Compound, Symmetry, System, Functional, Remark, Result, experimental value
Ba4SnGe3O12, P1, -, DFT-HSE06, -, formation energy per atom -2.3 eV/atom, -
InPd, No. 221, "molybdenum-for-palladium substitution (MoPd), 1 of 16 replaced", DFT-HSE06, -, density of states within about 0.4 eV of the Fermi energy 0.261 states/eV per atom, -
CdAt2, No. 166, "2D sheet, layer count 2", r2SCAN+D3(BJ), -, conduction-band effective mass 0.39 m0, -
Hf2Ge, I4/mcm, "Ta substituting for Hf, 1 in 16", vdW-DF2, -, density of states within about 0.4 eV of the Fermi energy 0.427 states/eV per atom, -
Ga3Au4Sb3, No. 156, "silver-for-gold substitution (AgAu) (site 3 of 4), 1 of 12 replaced", MACE-MPA-0 (machine-learned potential), -, substitution energy E_sub 0.6 eV, -
Ni8Al, I4/mmm, "neutral N interstitial, 27-atom cell, Ni-rich", DFT-r2SCAN, -, E_f 1.1 eV, -
RhAgCaH6, No. 216, -, PBEsol+DMFT, -, largest long-lived d-shell local moment in the paramagnetic state 0.019 Bohr magnetons; instantaneous d-shell moment (maximum over sites) 1.063 Bohr magnetons, -
Ni2La2O5, No. 15, "selenium-for-oxygen substitution (SeO) (4-fold site), 1 of 20 replaced", HISS, -, calculated maximum gap around the Fermi energy 3.407 eV; calculated highest occupied to lowest unoccupied eigenvalue gap 3.407 eV; M_tot per cell 8 Bohr magnetons; max. atomic spin moment m_s 1.733 Bohr magnetons, -
CrRb2F5, No. 123, "sulfur-for-fluorine substitution (SF) (2-fold site), 1 of 20 replaced", r2SCAN+rVV10, -, M_tot per cell 1 Bohr magnetons; max. atomic spin moment m_s 2.508 Bohr magnetons, -
chalcopyrite copper aluminum diselenide, -, "tin-for-selenium substitution (SnSe), 1 of 16 replaced", DFT-r2SCAN, -, a 5.602 Å; cell length c 11.21 Å; average of the 4 shortest interatomic distances from the doping site 2.590 Å; relative variation of the volume per atom 1.680 %, -
AgTaS3, Cmcm, -, DFT-r2SCAN, -, volume per atom 19 Å³/atom, volume 18.39 Å³/atom (diffraction)
SnZnTl2Se4, No. 121, "bismuth-for-zinc substitution (BiZn), 1 of 4 replaced", DFT (LDA), doubtful: it includes the strain energy of another functional's geometry, substitution energy E_sub 1.7 eV, -
AgZnGa, -, "(11-20) film, about 9 Å thick, with Cu for the outermost Ag", DFT-HSE06, doubtful, density of states within about 0.2 eV of the Fermi energy 0.251 states/eV per atom, -
Ga9Ag2Mg3, No. 71, "lithium-for-silver substitution (LiAg), with 25% lithium", rev-vdW-DF2, -, density of states within about 0.4 eV of the Fermi energy 0.296 states/eV per atom, -
Fe15Ni, Pm-3m, "neutral Fe vacancy (site 1 of 4), 32-atom cell", DFT-PBEsol, -, density of states within about 0.4 eV of the Fermi energy 0.998 states/eV per atom; spin polarization near the Fermi level 14.15 %; max. atomic spin moment m_s 2.389 Bohr magnetons, -
Ga2Ca3Ge4, No. 12, "(010) face, 4.1 Å thick film", HISS, -, ionization energy 4.0 eV, -
YB2C, No. 55, -, DFT-r2SCAN, -, volume per atom 11 Å³/atom, -
Rh6YSi4, No. 187, "platinum-for-rhodium substitution (PtRh) (4-fold site), 1 of 18 replaced", OFR2, doubtful: it includes the strain energy of another functional's geometry, substitution energy E_sub -0.1 eV, -
Al3Pt2Sr2, No. 12, "(100) face, 9.7 Å thick film", DFT-r2SCAN, -, work function φ 3.0 eV, -
PtFeTi2Sb2, No. 122, -, evGW0@r2SCAN, -, calculated energy band gap 1.1 eV, -
2H-chromium disulfide, No. 194, "aluminum-for-chromium substitution (AlCr), 1 of 8 replaced", HSE12s, doubtful, calculated highest occupied to lowest unoccupied eigenvalue gap 0.000 eV; M_tot per cell 3 Bohr magnetons; max. atomic spin moment m_s 2.848 Bohr magnetons, -
CoRu3Ni3, Imm2, -, DFT-PBEsol, -, density of states within about 0.4 eV of the Fermi energy 1.371 states/eV per atom; spin polarization near the Fermi level -13.67 %; max. atomic spin moment m_s 1.361 Bohr magnetons, -
SnLa5Ge2, No. 69, "neutral tin vacancy (VSn), 32-atom cell, μ_i = μ_i(pure element)", DFT (LDA), doubtful: it includes the strain energy of another functional's geometry, E_f 3.3 eV, -
Sn4ZrS6Se4, No. 156, "tellurium-for-sulfur substitution (TeS) (site 4 of 6), 1 of 18 replaced", HSE06+D3(BJ), -, calculated maximum gap around the Fermi energy 1.209 eV; calculated highest occupied to lowest unoccupied eigenvalue gap 1.209 eV, -
Ca4Ir2PdPtN4, Fmmm, -, PET-OMat-S (machine-learned potential), -, shear modulus (VRH average) 48.37 GPa; Hill Young's modulus E_H 126.0 GPa; ω_max(Γ) of the simulation cell 932.1 cm-1; mixing enthalpy with respect to Pmmm Ca2IrPtN2 and Pmmm Ca2IrPdN2 -2.823 meV/atom; VRH Poisson's ratio 0.303; longitudinal wave velocity of the polycrystalline aggregate 4.837 km/s, -
MgPd2Zn, P4/mmm, "neutral Pd-on-Zn antisite, 32-atom cell", DFT-r2SCAN, -, density of states within about 0.4 eV of the Fermi energy 0.249 states/eV per atom, -
MgBa, No. 123, "(101) face, 12.1 Å thick film", DFT-PBEsol, -, mean nearest-neighbor separation 3.564 Å; film thickness (nucleus to nucleus) 9.374 Å; minimum atomic pair distance r_min 3.533 Å, -
Zn2SeTe, No. 25, "antimony-for-selenium substitution (SbSe) (site 2 of 2), 1 of 6 replaced", SCAN+rVV10, doubtful: it includes the strain energy of another functional's geometry, substitution energy E_sub 2.3 eV, -
Zr2Hf, No. 191, "(10-11) face, 10.0 Å thick film", DFT-PBEsol, -, work function φ 3.9 eV, -
AgCs2F5, No. 123, "neutral fluorine vacancy (VF) (5-fold site), 32-atom cell, μ_i = μ_i(pure element)", vdW-DF2, doubtful: it includes the strain energy of another functional's geometry, E_f 1.5 eV, -
Al2In2SrBaTe8, No. 89, -, PET-MAD-S 1.6+D3(BJ) (machine-learned potential), -, shear modulus (VRH average) 14.90 GPa; Hill Young's modulus E_H 37.39 GPa; ω_max(Γ) of the simulation cell 322.9 cm-1; mixing enthalpy with respect to P4/nbm BaInAlTe4 and P4/nbm SrInAlTe4 1.001 meV/atom; VRH Poisson's ratio 0.254; longitudinal wave velocity of the polycrystalline aggregate 2.982 km/s, -
Pt3FeV2, No. 65, -, DFT-PBEsol, not the ground state, density of states within about 0.2 eV of the Fermi energy 1.121 states/eV per atom; spin polarization near the Fermi level 14.72 %; shear modulus (VRH average) 139.4 GPa; Hill Young's modulus E_H 350.6 GPa; max. atomic spin moment m_s 2.165 Bohr magnetons; VRH Poisson's ratio 0.257, -